Calculated properties

## AuCdCsS$_{2}$ (Cmme, no. 67)
r2SCAN+rVV10 results
volume: 27.6 Å³ per atom
measured: volume 27.93 Å³/atom (diffraction)